Calculated properties

1. MgGaSe2Br (#122): r2SCAN+rVV10 average volume per atom 26.4 Å^3/atom
2. YO(OH) (#186): r2SCAN+rVV10 density ρ 4.77 g/cm3, signed distance to the hull of all other phases (positive above) 171 meV/atom, cohesive energy (E_coh) 5.84 eV per atom
3. Ta2V3Fe (P63/mmc): DFT-r2SCAN enthalpy of formation -0.15 eV per atom
4. Cs2LiSbBr6 (#225): DFT-r2SCAN ion-clamped dielectric constant (r²SCAN) 3.83
5. Sr2CrMoO6 (#14): r2SCAN+U computed minimum direct band gap 0.64 eV
6. Rb2WO4 (Fddd): DFT-PBE computed minimum direct band gap 4.47 eV
7. V3F8 (#12): r2SCANh enthalpy of formation -3.39 eV per atom
8. Li3Co2GaO6 (#164): r2SCAN+U bulk modulus 156 GPa
9. MnTiWO6 (#102): r2SCAN+U computed band gap 1.37 eV
10. NaRu4P4 (P4/nmm): r2SCAN+rVV10 density ρ 6.26 g/cm3, signed distance to the hull of all other phases (positive above) 61 meV/atom, cohesive energy (E_coh) 5.28 eV per atom, electronic DOS g(EF) 0.37 per eV per atom
11. MnVO4 (#2): DFT-PBE magnetic moment 0.00 μB/atom
12. PbYCl5 (C2): r2SCAN+rVV10 density ρ 4.51 g/cm3, signed distance to the hull of all other phases (positive above) 20 meV/atom, cohesive energy (E_coh) 4.15 eV per atom
13. MnCuSb (P4/nmm): DFT-PBE largest local moment 2.31 Bohr magnetons, μ_0M_s 0.00 T, abs(P(EF)) 0.0 %, energy by which FM order is favored over the best competing order -13 meV per magnetic atom [experimental value: MnCuSb (cubic half-Heusler, F-43m): ordered moment 3.9 μB (for Mn)]
14. HoN (Fm-3m): DFT-r2SCAN energy released on O2 uptake 7.70 eV per molecule, gravimetric O2 uptake in the first step 13.4 %
15. Fe2NiPt (#123): DFT-r2SCAN density ρ 12.04 g/cm3, cohesive energy (E_coh) 5.16 eV per atom, electronic DOS g(EF) 0.627 per eV per atom
16. CeOF (#129): DFT-r2SCAN computed minimum direct band gap 0.26 eV
17. KSr2I4Br (#140): an optimally tuned hybrid (PBE-based, with a spin-orbit correction) computed Eg,dir − Eg,fund (OT hybrid functional) 0.00 eV
18. TlScZrS6 (#15): r2SCAN+rVV10 computed band gap 1.26 eV
19. K2Hg(NO3)4 (#121): r2SCANh computed band gap 4.61 eV
20. LaNiSn (#198): DFT-r2SCAN average volume per atom 24.4 Å^3/atom
21. ordered MnI1.5Cl0.5 (#5): r2SCAN+U magnetic moment 0.00 μB/atom
22. VCl2 (#227): r2SCAN+U+rVV10 magnetic moment 0.00 μB/atom
23. MnFe2Si2 (#83): DFT-PBE magnetic moment 0.00 μB/atom
24. B2 PbS: r2SCANh magnetic moment 0.00 μB/atom
25. MgCo2Ni2Ga3 (#123): DFT-r2SCAN average volume per atom 12.3 Å^3/atom
26. TaVNi2Sn2 (#194): DFT-r2SCAN magnetic moment 0.35 μB/atom
27. KNbS2 (#194): DFT-PBE average volume per atom 20.4 Å^3/atom [experimental value: volume 19.65 Å³/atom (diffraction)]
28. Gd6CoTe2 (#189): DFT-PBE density ρ 8.47 g/cm3, signed distance to the hull of all other phases (positive above) 14 meV/atom, cohesive energy (E_coh) 4.24 eV per atom, electronic DOS g(EF) 1.21 per eV per atom
29. CrV2I6 (#12): r2SCAN+U+rVV10 computed energy gap of a single layer in vacuum 0.86 eV
30. CsBaBi (#129): r2SCAN+rVV10 bulk modulus 13 GPa
31. ZrNH (#64): DFT-r2SCAN magnetic moment 0.00 μB/atom
32. LiZnSbO4 (#74): DFT-r2SCAN computed minimum direct band gap 2.25 eV